Calculated properties

Formula & Symmetry & Method & Cell volume per atom [Å^3/atom] & lab value \\
\hline
LuNiSi & Pnma & DFT-r2SCAN & 15.9 & - \\
HgAsP & I2$_1$2$_1$2$_1$ & DFT-r2SCAN & 24.2 & - \\
FeTe & Cmme & DFT-r2SCAN & 26.7 & FeTe (P63/mmc): volume = 17.67 Å³/atom (diffraction) \\
Li$_8$N$_6$O$_{20}$ & C2/c & r2SCAN+rVV10 & 9.2 & - \\
In3AsS2 & Immm & DFT-r2SCAN & 22.4 & - \\
B2O3 & Pbca & DFT-r2SCAN & 7.4 & B2O3 (P3121): volume = 9.05 Å³/atom (diffraction) \\
MoZn$_3$O$_6$ & R3 & r2SCAN+U & 10.8 & - \\
Se$_2$S & P2$_1$/c & DFT-r2SCAN & 29.6 & - \\
ordered Ga$_{0.5}$Al$_{0.5}$Ge$_{0.5}$Si$_{0.5}$As & P3m1 & r2SCAN+rVV10 & 22.1 & - \\
RuBO3 & R-3c & DFT-r2SCAN & 9.2 & - \\
CaHg2Sb2 & I41/amd & DFT-r2SCAN & 32.5 & - \\
ordered Mg$_{0.375}$Cd$_{0.625}$Sb & P1 & r2SCAN+rVV10 & 28.6 & - \\
HgIn2Te4 & P-42m & r2SCAN+rVV10 & 35.2 & HgIn2Te4 (I-4): volume = 33.81 Å³/atom (diffraction) \\
Ni2In2GaSnO8 & Cm & DFT-r2SCAN & 12.0 & - \\
RbKBaYSe3I & P21/m & DFT-r2SCAN & 35.2 & - \\
Sc2PS & R-3m & DFT-r2SCAN & 18.3 & - \\